With HSE06@PBE, we obtain for a (110) slab of cristobalite-like germanium diselenide [I-42d] (6.1 Å thin film) an electron affinity (EA) of 4.08 eV. With rev-vdW-DF2, we obtain for a sheet of alpha-tin selenide [Pnma] (4L) an electron affinity (EA) of 3.86 eV. As measured, SnSe (orthorhombic (GeS-type, Pnma)) has an electron affinity of 4.03 eV ((100) face, photoemission plus optical absorption). With PBEsol, we obtain for the (110) facet of Pb4TeSSe2 [P4mm] (9.2 Å film) an electron affinity (EA) of 3.92 eV. With HSE06@PBE, we obtain for a sheet of SnGeSe<sub>2</sub> [P2<sub>1</sub>/m] (1 ML) an electron affinity (EA) of 3.76 eV. Calculations on a (100) slab of yttrium niobate [P2<sub>1</sub>] (5.1 Å thin film) with PBEsol yield an electron affinity (EA) of 4.04 eV. Calculations on a (010) slab of mohite (dicopper tin trisulfide) (16.9 Å thin film) with HSEsol yield an electron affinity (EA) of 4.67 eV. With PW91, we obtain for a (100) slab of gallium(III) sulfide [Imm2] (9.1 Å thin film) an electron affinity (EA) of 4.03 eV. With PBE, we obtain for a (110) slab of zinc-blende SnGe (hydrogen-terminated film, 6.6 Å thick) an electron affinity (EA) of 3.82 eV. With r2SCAN, we obtain for the (11-20) surface of Cd4SSeTe2 [R3m] (6.6 Å film) an electron affinity (EA) of 3.84 eV. Calculations on a (100) slab of Rb<sub>2</sub>SnO<sub>2</sub> [P2<sub>1</sub>2<sub>1</sub>2<sub>1</sub>] (11.8 Å thin film) with r²SCAN+D3(BJ) yield an electron affinity (EA) of 0.76 eV. With PW91, we obtain for a (010) slab of MgZnO<sub>2</sub> [C2/m] (4.5 Å thin film) an electron affinity (EA) of 3.85 eV. Calculations on a sheet of litharge (lead(II) oxide) (1 ML) with PBEsol yield an electron affinity (EA) of 2.00 eV. Calculations on the (11-20) surface of Ca2SbBr [P-6m2] (5.3 Å film) with PBE+D3(BJ) yield an electron affinity (EA) of 2.75 eV. Calculations on the (100) surface of SnGeO4 [P-421m] (4.6 Å film) with PBE+D3(BJ) yield an electron affinity (EA) of 5.72 eV. Calculations on Al substituting for Cr in a sheet of GeCrTe3 (16.7% Al) with HSEsol yield an electron affinity (EA) of 4.23 eV. Calculations on a sheet of Bi6TeS5Se3 with HSE06 yield an electron affinity (EA) of 4.95 eV. With PBE+D3, we obtain for the (001) surface of KO4Cl [Pnma] (11.2 Å film) an electron affinity (EA) of 1.92 eV. Calculations on a sheet of In<sub>3</sub>Se<sub>2</sub>S [Cm] (1 ML) with PBE+D3(BJ) (remark: doubtful) yield an electron affinity (EA) of 4.32 eV. Calculations on a (0001) slab of layered hexagonal aluminum nitride [P6<sub>3</sub>/mmc] (12.6 Å thin film) with HSE06@PBE yield an electron affinity (EA) of 1.69 eV. Experimentally, AlN (P63mc) has an electron affinity of 1.9 eV. With r2SCAN, we obtain for a (110) slab of zinc-blende aluminum phosphide [F-43m] (9.7 Å thin film) an electron affinity (EA) of 4.69 eV. With r2SCAN, we obtain for a (11-20) slab of Sc<sub>2</sub>CSe [R3m] (9.5 Å thin film) an electron affinity (EA) of 2.81 eV. With PBEsol, we obtain for a (001) slab of SnSiO<sub>4</sub> [P-42<sub>1</sub>m] (11.9 Å thin film) an electron affinity (EA) of 5.14 eV. With PBEsol, we obtain for the (001) surface of CaZnF4 [I41/a] (11.0 Å film) an electron affinity (EA) of 3.29 eV. Calculations on a sheet of TiSn2S6 [C2/m] (1 layer) with LDA yield an electron affinity (EA) of 6.03 eV.